formula, space group, system, functional, remark, calculated bandgap [eV], experimental value
2H-SiC, -, "(10-10) facet, 8.0-Å-thick slab passivated with hydrogen", DFT (PBE), -, 3.0, "bulk SiC (2H, P63mc): band gap 3.3 eV"
In3Al4PAs6, Cm, -, HSE06@PBE, -, 1.4, -
BiSb7Te12, R3m, -, PBE+D3(BJ), -, 0.0, -
Sn4Ge8Se3STe8, P3m1, -, DFT (PBE), -, 0.5, -
ScBC, P63/mmc, "(11-20) surface, 7.3 Å film", DFT (PBEsol), -, 0.0, -
W2Mo, I4/mmm, "(001) surface, 4.7 Å film", optB88-vdW, -, 0.0, -
AlSb, -, "(110) facet, film thickness 13.2 Å", HSE06@PBE, -, 1.2, "bulk AlSb (sphalerite, F-43m): band gap 1.58 eV (300 K, indirect)"
SrAg2, Imma, "(110) facet, film thickness 10.1 Å", DFT (r2SCAN), -, 0.0, -
GaBAs2, R3m, "(11-20) facet, film thickness 5.5 Å", DFT (PBEsol), -, 0.0, -
NaBiTiSnO6, R3, -, mBJ, -, 3.0, -
ordered Ge0.5Si0.5O2, P21/c, -, DFT (PBEsol), -, 2.4, -
In6AsSb5, Cm, -, DFT (r2SCAN), doubtful, 0.0, -
TaTe4, P4/mcc, "(100) facet, film thickness 13.2 Å", DFT (PBE), -, 0.0, "bulk TaTe4 (P4/mcc): band gap 0 eV (metallic, no gap)"
Al3GaO6, R3, -, DFT (PBE), -, 4.9, "Al3GaO6 (alloy, R-3c): band gap 7.88 eV (film, XPS energy-loss onset)"
L12 YAl3, Pm-3m, -, optB88-vdW, -, 0.0, -
Ga3Sc2AlP5N, P31m, -, DFT (PBEsol), -, 0.2, -
ordered Hf0.75Zr0.25O2, I-42m, -, HSE06@PBE, -, 6.4, -
ScIn3Te4, I-42m, -, hybrid DFT (HSE06), "doubtful: the step to a band edge, which was taken from another method's bands, may not hold here", 0.4, -
AlAs, -, "(110)-oriented film, with a thickness of about 12 Å", DFT (PBE), -, 0.9, -
Pb3S2Se, Immm, "(010) facet, film thickness 12.0 Å", HSEsol, -, 1.5, -
CoCl3, P63/mcm, -, GW (G0W0 from PBE), -, 1.8, -
VPO5, C2/m, -, DFT (PBEsol), -, 1.7, -
ordered AlP0.6As0.4, R3m, "(11-20) facet, film thickness 4.0 Å", hybrid DFT (HSE06), -, 2.9, -
SiS2, P42/nmc, "nanosheet, 4 layers thick", HSE06@PBE, -, 2.6, -
Au4Ga2Sn4BiSb, P-42m, -, DFT (r2SCAN), -, 0.0, -
ordered Ga0.375Al0.625As, Cm, -, TPSS, -, 1.2, -
ordered Al0.75In0.25, I4/mmm, "(100) facet, film thickness 10.5 Å", DFT (r2SCAN), -, 0.0, -
NiAu, R-3m, -, DFT (PBEsol), -, 0.0, -
2H-SnS2, P-3m1, "nanosheet, layer number N = 1", HSEsol, -, 2.3, SnS2 (P-3m1): band gap 2.27 eV (monolayer)
Nb3Co3Ge2Si, P-62m, -, DFT (PBEsol), -, 0.0, -
NaBiHf2O6, Amm2, -, HSE06@PBE, -, 4.8, -
ordered InP0.5As0.5, R3m, "(11-20) facet, film thickness 10.6 Å", hybrid DFT (HSE06), -, 1.5, -